First-principles data

rhombohedral CaSc2ZrO6 in R3, No. 146, 7.5 GPa / HSE06 / theoretical lowest direct bandgap 6.259 eV
tetragonal Cs2MgSiTe4 in I-42m, No. 121 / evGW@r²SCAN / theoretical lowest direct bandgap 3.508 eV
wolframite-type indium vanadate / HSE06 / theoretical lowest direct bandgap 3.039 eV
thortveitite-type scandium pyrogermanate, ε_biax = +1.5% in the (100) plane, all other strains zero / TPSS / theoretical lowest direct bandgap 4.571 eV
AlNbO4 in Cmmm, +1.5% uniaxial strain along [100] / DD-PBE0 / theoretical lowest direct bandgap 3.236 eV
orthorhombic GaAl5As6 in Pmm2, No. 25 / PBEsol / theoretical lowest direct bandgap 1.317 eV
monoclinic TiZrSnS6 in Cm, No. 8, (001)-plane biaxial strain: -0.8% / HSE06+D3(BJ) / theoretical lowest direct bandgap 1.285 eV / E(ε) − E(0) 0.923 meV atom⁻¹ / mean biaxial stress (tension positive) -0.897 GPa
2H-silicon, +0.5% uniaxial strain parallel to [0001] / HSE06 / theoretical lowest direct bandgap 1.770 eV; vs expt.: unstrained Si (Fd-3m): smallest direct gap 3.34 eV (at zone centre)
LaAuTe2 in Pnnm / GW (G0W0@r²SCAN) / theoretical lowest direct bandgap 2.048 eV
rhombohedral Cu2TeBr6 in R-3, No. 148, -1.2% uniaxial strain parallel to [1-100] / HSE06+D3 / theoretical lowest direct bandgap 2.580 eV / E(ε) − E(0) 0.229 meV atom⁻¹
orthorhombic Ag2POF5 in Imm2, No. 44, in the unit cell of Ag2AsOF5 / GW (G0W0@r²SCAN) / theoretical lowest direct bandgap 5.329 eV
trigonal MoBr6 in P-31m, No. 162, 4.5 GPa / r²SCAN+D3(BJ) (remark: doubtful: the gap is so narrow that the bands may be crossed or inverted) / theoretical lowest direct bandgap 0.108 eV
rhombohedral Sr2AgO2Br in R-3m, No. 166 / HSE06 / theoretical lowest direct bandgap 4.404 eV
orthorhombic hafnium(IV) nitride (Hf3N4) in Pnma, No. 62 / HSE06 / theoretical lowest direct bandgap 1.949 eV; vs expt.: Hf3N4 (cubic Th3P4 type, I-43d): band gap 1.8 eV (nearly direct; spectroscopy combined with theory, soft X-ray spectroscopy)
Na2YScS4 in P-3m1 / r2SCAN / theoretical lowest direct bandgap 2.760 eV
wolframite-type zinc tungstate, +1% uniaxial strain parallel to [010] / r2SCAN / theoretical lowest direct bandgap 3.333 eV
hexagonal barium oxide (BaO) in P63/mmc, No. 194, B4-type starting model / PBEsol+D3(BJ) / theoretical lowest direct bandgap 2.270 eV; vs expt.: BaO (NaCl type, Fm-3m): smallest direct gap 3.98 eV (single crystal, 2 K, direct gap at X point)
orthorhombic InGaPAs in Pmm2, No. 25, -3.6% uniaxial strain parallel to [001] / vdW-DF-C09 / theoretical lowest direct bandgap 0.315 eV
rhombohedral HgZn5S4Te2 in R3, No. 146 / HSE06 / theoretical lowest direct bandgap 1.533 eV
rhombohedral Cd4Zn3S6Se in R3m, No. 160, (0001)-plane biaxial strain: +0.5% / HSE06 / theoretical lowest direct bandgap 1.731 eV / E(ε) − E(0) 0.399 meV atom⁻¹ / mean biaxial stress (tension positive) 0.541 GPa
rhombohedral MgHg3ZnTe5 in R3m, No. 160, 4.5 GPa / HSE06 / theoretical lowest direct bandgap 0.831 eV
TeS2 in P-3m1 / HSE06+D3(BJ) / theoretical lowest direct bandgap 0.828 eV
tetragonal SrCa2NSb in P4/mmm, No. 123 / LDA (remark: doubtful: the gap is so narrow that the bands may be crossed or inverted) / theoretical lowest direct bandgap 0.126 eV
NaTaN2 in R-3m / PBE0@PBE / theoretical lowest direct bandgap 3.735 eV
tetragonal Ba2Ag2SeTeH2 in P4mm, No. 99, in the unit cell of Ba2Ag2SeTeF2 / HISS+SOC / theoretical lowest direct bandgap 2.400 eV
cinnabar-type mercury selenide in P3221, No. 154 / LDA / theoretical lowest direct bandgap 0.565 eV; vs expt.: HgSe (F-43m): band gap 0.0 eV (zero-gap material)
trigonal SrAg2Se2 in P-3m1, No. 164 / r2SCAN / theoretical lowest direct bandgap 1.000 eV
antifluorite dimagnesium carbide, ε_biax = +2.25% in the (110) plane, all other strains zero / HSE06 / theoretical lowest direct bandgap 1.929 eV
magnesium oxide (MgO) / HSE06 / theoretical lowest direct bandgap 6.630 eV; vs expt.: band gap 7.7 eV (rock salt)
Sr2AsBr in R-3m, +2.4% biaxial strain in the (0001) plane / PBEsol / theoretical lowest direct bandgap 1.339 eV
tetragonal Cd5OSe4 in I-4m2, No. 119 / HSE06 / theoretical lowest direct bandgap 1.204 eV
monoclinic In3AlP4 in Pm, No. 6 / HSE06 / theoretical lowest direct bandgap 1.985 eV; vs expt.: In3AlP4 (alloy, P63mc): band gap 2.05 eV (nanostructure, 300 K, cathodoluminescence)